DFT results

half-Heusler MgPtSb was studied in SevenNet-l3i5 (machine-learned potential), where its mean atomic volume equals 21.4 Å³ per atom.
Within DFT-PBEsol, NSeTa (space group P21/c) (ε_[010] = +1.6%, uniaxial) is found to have a mean atomic volume of 14.4 Å³ per atom.
Within PW91, Li2PbSi (space group P63/mmc) (at 0.5 GPa) is found to have a mean atomic volume of 22.5 Å³ per atom.
Within DFT-r2SCAN, O2TeY2 (space group I4/mmm) is found to have a mean atomic volume of 19.2 Å³ per atom.
TiTaGeSi3 (space group C2) (at 4.5 GPa) was studied in PET-OMat-S (machine-learned potential), where its mean atomic volume equals 14.5 Å³ per atom.
O10Ta3V (space group Pm) (biaxial ε∥ = -3%, (001) plane) was studied in DFT-PBEsol, where its mean atomic volume equals 12.9 Å³ per atom.
Experimentally, unstrained LiNi2Sn (Fm-3m) has a volume of 13.25 Å³/atom (diffraction). Within DFT-r2SCAN, LiNi2Sn (space group Fm-3m) (+1% biaxial strain in the (110) plane) is found to have a mean atomic volume of 13.3 Å³ per atom.
Within PET-OMAD-S (machine-learned potential), MoReS2Te2 (space group Imm2) is found to have a mean atomic volume of 21.4 Å³ per atom.
Measurements on MnNi (Pm-3m) find a volume of 13.23 Å³/atom (diffraction). Within PET-OMat-S (machine-learned potential), B2 MnNi is found to have a mean atomic volume of 12.4 Å³ per atom.
Within SevenNet-0 (machine-learned potential), O8Sn3Zn2 (space group P63mc) (biaxial ε∥ = -1%, (0001) plane) is found to have a mean atomic volume of 12.6 Å³ per atom.
AuCu3Sn4 (space group P2/m) (biaxial ε∥ = +0.5%, (001) plane) was studied in DFT-PBEsol, where its mean atomic volume equals 19.4 Å³ per atom.
Within DFT-PBEsol, Ni2RuSi8Ti (space group Cmmm) (at 16 GPa) is found to have a mean atomic volume of 12.9 Å³ per atom.
Experimentally, TiCo2 (Fd-3m) has a volume of 12.55 Å³/atom (diffraction). Within DFT-PBEsol, C15 TiCo2 (space group Fd-3m) is found to have a mean atomic volume of 11.7 Å³ per atom.
Within PET-OMAD-S (machine-learned potential), Si7Sn3 (space group R3m) (biaxial ε∥ = -1%, (0001) plane) is found to have a mean atomic volume of 23.6 Å³ per atom.
Within DFT-PBEsol, In2Al3P5 (space group Imm2) (-2% biaxial strain in the (100) plane) is found to have a mean atomic volume of 21.7 Å³ per atom.
Si3Sn2 (space group Imm2) was studied in DFT (LDA), where its mean atomic volume equals 25.0 Å³ per atom.